Simulation summary

[r²SCAN+U] BiCoOsO6 (P312, No. 149): magnetic moment per atom = 0.22 μ_B/atom
[r2SCAN] NaPuO3 (Pnma, No. 62): magnetic moment per atom = 0.60 μ_B/atom
[r²SCAN+rVV10] Ce2Pb3Bi3 (Pmmm, No. 47): magnetic moment per atom = 0.00 μ_B/atom
[r²SCAN+U] AgTi(SO4)2 (C2/m, No. 12): magnetic moment per atom = 0.00 μ_B/atom
[r²SCAN+rVV10] Na4Sc3PaTe8 (R-3m, No. 166): magnetic moment per atom = 0.02 μ_B/atom
[r2SCAN] Pt2NiGe (I4/mcm, No. 140): magnetic moment per atom = 0.00 μ_B/atom
[r2SCAN] CeRh3B2 (P6/mmm, No. 191): magnetic moment per atom = 0.15 μ_B/atom; vs experimental value: saturation moment per atom 0.06667 μB (hexagonal, quoted from earlier experiments)
[r2SCAN] Fe5Co6Rh (Cmmm, No. 65): magnetic moment per atom = 2.23 μ_B/atom
[r2SCAN] Ta3V3Sn2 (R32, No. 155): magnetic moment per atom = 0.00 μ_B/atom
[r2SCAN] Ca5YMg4 (Pmmm, No. 47): magnetic moment per atom = 0.00 μ_B/atom
[r²SCAN+U+rVV10] RbCoBr2F (P21/m, No. 11): magnetic moment per atom = 0.00 μ_B/atom
[r²SCAN+U] Li3Mn2Cl8 (C2/m): magnetic moment per atom = 0.69 μ_B/atom
[r2SCAN] monoclinic Ni3Se4: magnetic moment per atom = 0.06 μ_B/atom
[r2SCAN] Ce2Ni5C3 (P4/mbm, No. 127): magnetic moment per atom = 0.17 μ_B/atom
[r²SCAN+U] MgV2O2F6 (P1, No. 1): magnetic moment per atom = 0.18 μ_B/atom
[r²SCAN+rVV10] CrH16C8O2Br2 (P-1, No. 2): magnetic moment per atom = 0.00 μ_B/atom
[r²SCAN+U] Rb2NpF8 (I4/mmm, No. 139): magnetic moment per atom = 0.09 μ_B/atom
[r²SCAN+U+rVV10] Cs2LiCrI6 (P-3m1, No. 164): magnetic moment per atom = 0.00 μ_B/atom
[r²SCAN+rVV10] CsRb2As2 (C2/m): magnetic moment per atom = 0.00 μ_B/atom
[r2SCAN] Ni5Ir (Cm, No. 8): magnetic moment per atom = 0.71 μ_B/atom
[r2SCAN] TiV5 (P-1): magnetic moment per atom = 0.00 μ_B/atom
[r2SCAN] HfVAl (Amm2, No. 38): magnetic moment per atom = 0.00 μ_B/atom
[r2SCAN] Ag3Cr3TiS8 (Cm, No. 8): magnetic moment per atom = 0.00 μ_B/atom
[r2SCAN] Ce3PdPt2Sn3 (P-62m): magnetic moment per atom = 0.35 μ_B/atom